DFT results

Formula	Space group	Case	expt.	Functional	Remark	Highest optical phonon frequency at Γ [cm⁻¹]
AlGa5N6	Cmmm	-	-	DFT (r2SCAN)	without LO-TO splitting	658
BiK2CsF6	R3	external pressure of 3 GPa	-	DFT (PBEsol)	without LO-TO splitting	432
CaNb2O6	C2/m	+1% biaxial strain in the (001) plane	unstrained CaNb2O6 (Pbcn): highest zone-centre phonon = 904 cm⁻¹ (powder, FT-Raman at room temperature)	DFT (PBEsol)	without LO-TO splitting	847
Cs3TeO4F	P-43m	+3% equibiaxial strain in (111), other strain components zero	-	DFT (r2SCAN)	without LO-TO splitting	782
TlAl2Mn3Ti6	Cmmm	-	-	DFT (PBEsol)	without LO-TO splitting	337
InCaSr2N	P4/mmm	-	-	MACE-MPA-0 (machine-learned potential)	without LO-TO splitting	319
AuPtRuV	Pmmm	-1.5% (100) biaxial strain	-	MACE-MPA-0 (machine-learned potential)	without LO-TO splitting	214
Ir2FeMo	I-4m2	-	-	hybrid DFT (HSE06)	without LO-TO splitting	208